ordered In0.25Ga0.5Al0.25P (space group Cm, monoclinic), (010) surface, 7.8 Å film / HSE06@PBE / calculated smallest direct gap: 2.611 eV
GeSeSn2Te2 (space group P3m1, trigonal) / PBEsol / calculated smallest direct gap: 0.222 eV
In8Te2Se5S (space group Pm) / PBEsol+D3(BJ) / calculated smallest direct gap: 0.211 eV
r-BN (space group R3m) / HSE06 / calculated smallest direct gap: 6.107 eV; vs experiment: BN (hexagonal (layered), P63/mmc): smallest direct gap 6.42 eV (film, 300 K, photocurrent excitation spectroscopy)
ordered Sc0.5In0.5N (space group R-3m, rhombohedral), (11-20) surface, 6.5 Å film / B3LYP / calculated smallest direct gap: 1.226 eV
rocksalt barium monoselenide, (001) surface, 16.7 Å film / PBE0@PBE / calculated smallest direct gap: 3.488 eV; vs experiment: bulk BaSe (NaCl structure, Fm-3m): smallest direct gap 3.66 eV (2 K, at X)
ordered W0.5Mo0.5Se2 (space group Pmma, orthorhombic) / rVV10 / calculated smallest direct gap: 1.090 eV; vs experiment: W0.5Mo0.5Se2 (alloy, P63/mmc): smallest direct gap 1.56 eV (optical absorption at room temperature)
thortveitite-type Mg2As2O7 (space group C2/m), (110) surface, 5.1 Å film / HSE06@PBE (remark: doubtful: the cells may differ in a second way, such as a distortion that only some of them made, so their differences needn't come from the stated change) / calculated smallest direct gap: 5.375 eV